orthorhombic sodium bismuthate in #52 by HSE → calculated band gap 1.98 eV; vs experiment: NaBiO3 (R-3): band gap = 2.6 eV
hexagonal SrRh3Zn2 in #191 by r²SCAN → calculated band gap 0.00 eV
orthorhombic VRe5B3 in #42 by r²SCAN → calculated band gap 0.00 eV
tetragonal Cs2Tl3I5Br2 in #123 by HSE → calculated band gap 1.31 eV